Compound, Space group, expt., Method, Result
CuHS, P2/c, -, hybrid DFT (HSE06), calculated minimum vertical gap between the valence and conduction bands 3.01 eV
W7Hg3P2S12, P-6, -, hybrid DFT (HSE06), calculated minimum vertical gap between the valence and conduction bands 1.82 eV; volumetric mass density 4.76 g/cm^3; formation energy ΔEcp relative to the most competing phases 29 meV per atom
NbKN2, I-42d, -, DFT (r2SCAN), calculated minimum vertical gap between the valence and conduction bands 2.65 eV
TcMg2LiN4, Pmn21, -, hybrid DFT (HSE06), calculated minimum vertical gap between the valence and conduction bands 3.27 eV
BiSI (bismuth sulfide iodide), Pnma, "smallest direct gap 1.63 eV (room-temperature photoluminescence peak), density 6.75 g/cm³ (paraelectric phase I, X-ray density)", HSE06+D3, calculated minimum vertical gap between the valence and conduction bands 2.45 eV; volumetric mass density 7.11 g/cm^3
NaB5C, Pnma, -, hybrid DFT (HSE06), calculated minimum vertical gap between the valence and conduction bands 2.31 eV
InFeLi2O4, Pm, -, r²SCAN+U, calculated minimum vertical gap between the valence and conduction bands 2.94 eV
Ga2ZnAsP2H3Se, P21, -, hybrid DFT (HSE06), calculated minimum vertical gap between the valence and conduction bands 2.72 eV; volumetric mass density 3.79 g/cm^3; formation energy ΔEcp relative to the most competing phases 57 meV per atom
La2GeI2, R-3m, -, hybrid DFT (HSE06), calculated minimum vertical gap between the valence and conduction bands 0.79 eV
vacancy-ordered double perovskite rubidium hexachlorotellurate, -, -, hybrid DFT (HSE06), calculated minimum vertical gap between the valence and conduction bands 3.47 eV
Ca2ScSbO6, R3, -, hybrid DFT (HSE06), calculated minimum vertical gap between the valence and conduction bands 5.97 eV; volumetric mass density 4.61 g/cm^3
KCaH3, Pm-3m, -, hybrid DFT (HSE06), calculated minimum vertical gap between the valence and conduction bands 4.51 eV
TaNaSeS, P3m1, -, hybrid DFT (HSE06), calculated minimum vertical gap between the valence and conduction bands 1.80 eV
CdSnO3 (cadmium metastannate), Pnma, "band gap 3.0 eV (powder), density 7.615 g/cm³ (perovskite type, X-ray cell volume)", hybrid DFT (HSE06), calculated minimum vertical gap between the valence and conduction bands 2.61 eV; calculated E_gap with SO coupling 2.61 eV; volumetric mass density 7.68 g/cm^3; formation energy ΔEcp relative to the most competing phases 29 meV per atom
CaSrI2F2, P4mm, -, hybrid DFT (HSE06), calculated minimum vertical gap between the valence and conduction bands 5.27 eV
CdAl2Se4 (cadmium aluminum selenide), Fd-3m, "CdAl2Se4 (I-4): band gap 3.08 eV (13 K, optical energy gap)", hybrid DFT (HSE06), calculated minimum vertical gap between the valence and conduction bands 2.52 eV
AlBrCl4, C2/c, -, hybrid DFT (HSE06), calculated minimum vertical gap between the valence and conduction bands 3.21 eV
Mg2NaRbF6, R3, -, DFT (r2SCAN), calculated minimum vertical gap between the valence and conduction bands 7.56 eV
Au3K2RbP2, R-3m, -, hybrid DFT (HSE06), calculated minimum vertical gap between the valence and conduction bands 1.74 eV
Pb2OF2, P42/nmc, -, hybrid DFT (HSE06), calculated minimum vertical gap between the valence and conduction bands 4.09 eV; calculated E_gap with SO coupling 3.71 eV
LiAuO2, C2/m, -, hybrid DFT (HSE06), calculated minimum vertical gap between the valence and conduction bands 3.40 eV; calculated E_gap with SO coupling 2.98 eV
Ca2SF2, P-3m1, -, hybrid DFT (HSE06), calculated minimum vertical gap between the valence and conduction bands 4.77 eV
CaPd2I6, C2/m, -, hybrid DFT (HSE06), calculated minimum vertical gap between the valence and conduction bands 1.18 eV
NbTiSbO6, Cc, -, hybrid DFT (HSE06), calculated minimum vertical gap between the valence and conduction bands 3.49 eV